formula  symmetry  measured  functional  result
hexagonal hafnium diboride  -  shear modulus 236 GPa (hexagonal, average shear modulus), Young's modulus 480 GPa (hexagonal), Poisson's ratio 0.12 (298 K)  HSEsol  aggregate shear modulus 273 GPa; orientation-averaged Young's modulus 613 GPa; isotropic transverse contraction ratio 0.122; c11 658 GPa; c12 63.4 GPa; c13 125 GPa
antifluorite dilithium telluride  -  -  DFT (LDA)  computed VBM–CBM gap 2.28 eV
Ba4Ga4SnSe12  P-42_1c, no. 114  a = 13.607, c = 6.51 Å (tetragonal)  SCAN  lattice parameter along the a axis 13.758 Å; c-axis lattice parameter 6.515 Å
cyanospinel potassium cadmium cyanide  -  -  BLYP  computed Eg^dir 6.19 eV
B1 common salt  -  longitudinal speed of sound 4.5 km/s (halite, isotropic polycrystalline average), transverse speed of sound 2.61 km/s (300 K, isotropic average from single-crystal constants), Debye temperature 306 K (from elastic constants, from Voigt-Reuss-Hill speeds of measured elastic constants)  vdW-DF-cx  longitudinal sound speed cl 4.58 km/s; speed of sound (shear) 2.69 km/s; Debye temperature TD 311 K
half-Heusler TiNiSn  F-43m  volume 17.47 Å³/atom (diffraction)  r2SCAN+rVV10  mean atomic volume 17.0 A^3/atom
weissbergite (thallium antimony disulfide)  P-1, no. 2  a = 6.123, b = 6.293, c = 11.838 Å (on the paper's own axes)  r2SCANh  lattice parameter along the a axis 6.257 Å; lattice parameter b 6.466 Å; c-axis lattice parameter 11.845 Å; α 101.04 degrees; ∠(a, c) 97.61 degrees; angle between the a and b axes 104.01 degrees
pyrite-type MnTe2  Pa-3  -  B3LYP  computed Eg^dir 1.43 eV
dhcp lanthanum metal  -  -  revPBE  c33 48.3 GPa; c44 13.3 GPa; c66 14.4 GPa
Bi2ZnB2O7  Pba2  volume 12.13 Å³/atom (293 K, diffraction)  vdW-DF3-opt2  mean atomic volume 12.2 A^3/atom
InSb2S4Cl  C2/m  -  DFT-r2SCAN  cohesion energy 3.15 eV atom⁻¹
zirconium triselenide  P2_1/m, no. 11  -  r2SCAN+rVV10  static k value 12.5
CsTa3O6(SeO3)2  P-3m1, no. 164  -  DFT-r2SCAN  heat of formation -2.32 eV atom⁻¹
face-centered cubic nickel  -  volume 10.94 Å³/atom (diffraction)  DFT-r2SCAN  mean atomic volume 10.5 A^3/atom
NaYbP2S6  P-1, no. 2  -  vdW-DF2  spin magnetic moment μS on the ytterbium atom 0.51 Bohr magnetons
tetragonal trinickel phosphide  -  a = 8.95, c = 4.39 Å (Ni3P type)  vdW-DF2  lattice parameter along the a axis 9.225 Å; c-axis lattice parameter 4.501 Å